Computed values

When Si substituting for Ge (9-fold site) in Y5Ge6 (space group Cmmm) (1 in 18) is calculated with DFT-r2SCAN, the energy of substitution is 0.20 eV.
We ran DFT-HSE06 on ordered Cd0.8Hg0.2Se0.2Te0.8 (space group Cm) and found that its formation energy per atom is -0.56 eV per atom.
When a Mn5V4Nb(101) slab (space group P4/mmm) (5.6 Å film) is calculated with DFT-r2SCAN, the surface formation energy is 3.58 J m-2.
We ran r2SCAN50 on the neutral O vacancy (5-fold site) in MoCaBa2O6 (space group C2/m) (30-atom cell) (remark: doubtful: a hybrid seldom loses a moment, so this one has probably kept a false state from its start) and found that its calculated maximum gap around the Fermi energy is 3.296 eV, its calculated energy of the lowest unoccupied state relative to the highest occupied state is 3.296 eV, its total magnetization of the cell is 0.000 Bohr magnetons and its largest local spin magnetic moment μ_spin is 0.610 Bohr magnetons.
When ordered BeZnTe1.5S0.5 (space group Cm) is calculated with DFT-PBEsol, the mean separation ⟨d⟩ between tellurium and its 4 closest neighbors is 2.530 angstrom and the mean separation ⟨d⟩ between sulfur and its 4 closest neighbors is 2.279 angstrom.
When a (110)-oriented film of Au2ScMg (about 9 Å thick, with Zn for the outermost Au) is calculated with DFT (LDA), the average DOS within approximately ±0.2 eV of the Fermi level is 0.711 states/eV per atom.
When an AlV2C(11-20) slab (space group R3m) (8.6 Å film) is calculated with DFT-r2SCAN, the average DOS within approximately ±0.2 eV of the Fermi level is 0.607 states/eV per atom.
When ordered LaRh2Ga1.5Al0.5 (space group C222) is calculated with DFT-r2SCAN, the a-axis lattice constant is 6.090 angstrom, the lattice parameter b is 6.095 angstrom and the cell length c is 10.14 angstrom.
We ran HSE12s on a SnTa8(110) slab (space group I4/mmm) (13.9 Å film) and found that its workfunction is 5.02 eV.
We ran BEEF-vdW on Cu3Ni4Co5 (space group Cm) and found that its total magnetic moment per atom is 0.85 Bohr magnetons per atom.
When Na2GeSe3 (space group P21/c) is calculated with DFT-HSE06, the calculated maximum gap around the Fermi energy is 2.665 eV and the calculated energy of the lowest unoccupied state relative to the highest occupied state is 2.665 eV. As measured, it has a band gap of 2.6 eV (absorption edge in optical transmission).
We ran PET-MAD-S 1.6 (machine-learned potential) on InAgMg2Se4 (space group I-42m) and found that its bulk modulus B is 47 GPa.
We ran DFT-r2SCAN on the (010) surface of FrSeO2F (space group P21/m) (9.9 Å film) and found that its surface formation energy is 0.20 J m-2.
When an In-for-Sc substitution in SnTiSc2N (space group P4/mmm) (1 in 12) is calculated with DFT-r2SCAN, the energy of substitution is 3.55 eV.
We ran AM05 on BaSrMgS2Br2 (space group Cmcm) (remark: doubtful: it includes the strain energy of another functional's geometry) and found that its energy relative to the composition-weighted average of Ba2MgS2Br2 and Sr2MgS2Br2 in their I4/mmm forms is 3.848 meV per atom.
When ordered Sr0.5Ca0.5RhGe (space group P4mm) is calculated with r2SCAN+rVV10, the formation energy per atom is -0.78 eV per atom.
We ran MS1 on CoPtO2 (space group R-3m) and found that its average DOS within approximately ±0.4 eV of the Fermi level is 0.166 states/eV per atom.
We ran vdW-DF2 on Rh2Ta (space group Cmcm) and found that its average DOS within approximately ±0.2 eV of the Fermi level is 0.670 states/eV per atom.
When the neutral Br vacancy (1-fold site) in TeBr4 (space group C2/c) (30-atom cell) is calculated with DD-r2SCANH, the calculated energy of the lowest unoccupied state relative to the highest occupied state is 2.237 eV and the total magnetization of the cell is 1 Bohr magnetons.
We ran DFT-HSE06 on Sn4P5N3 (space group R3) and found that its calculated bandgap energy is 0.00 eV.
When In2Sc3LuF14 (space group Imm2) is calculated with DFT-r2SCAN, the 50th-percentile optical transition energy is 8.971 eV and the energy relative to the composition-weighted average of Sc2InF7 and Lu2InF7 in their Cmmm forms is 3.102 meV per atom.
When the neutral Te vacancy (site 2 of 2) in Cu2Tl2GeTe4 (space group Fmm2) (36-atom cell, from the pure elements) is calculated with PET-OMat-S (machine-learned potential), the defect formation enthalpy ΔHf is 1.11 eV.
We ran rVV10 on a free-standing 2D crystal of ZrSe2I2 (space group C2/m) (1 layer) and found that its cleaving energy is 0.28 J m-2.
When a CuCsF3(100) slab (space group I4/mcm) (12.9 Å film) is calculated with DFT-r2SCAN (remark: doubtful), the average DOS within approximately ±0.2 eV of the Fermi level is 0.226 states/eV per atom.
We ran DFT-r2SCAN on Pd5AuCu4 (space group Amm2) and found that its bulk modulus B is 173 GPa.
When the neutral Ni vacancy in AgNiSr3 (space group P-1) (30-atom cell) is calculated with vdW-DF2, the average DOS within approximately ±0.4 eV of the Fermi level is 0.856 states/eV per atom.
We ran r2SCAN+rVV10 on a CrW4V5(101) slab (space group P4/mmm) (11.8 Å film) and found that its surface formation energy is 3.83 J m-2.
When Ag2SrGeS4 (space group I222) is calculated with GW (G₀W₀@HSE06), the 50th-percentile optical transition energy is 6.870 eV.
We ran OFR2 on Ti7WSi5Ge3 (space group Pm) and found that its average DOS within approximately ±0.4 eV of the Fermi level is 0.592 states/eV per atom.
When a RhZr3N(110) slab (space group Cmcm) (12.5 Å film) is calculated with r2SCAN+SOC, the average DOS within approximately ±0.2 eV of the Fermi level is 0.679 states/eV per atom.
We ran vdW-DF-cx on a Ga-for-Au substitution in AuPt3Sr2Si4 (space group P-4m2) (1 in 4) (remark: doubtful: it includes the strain energy of another functional's geometry) and found that its energy of substitution is 0.08 eV.
We ran DFT-r2SCAN on the (11-20) surface of TiNiAl2 (space group P3m1) (8.4 Å film) and found that its mean nearest-neighbor separation is 2.441 angstrom, its slab thickness between the outermost nuclei is 7.088 angstrom and its shortest interatomic distance d_min is 2.329 angstrom.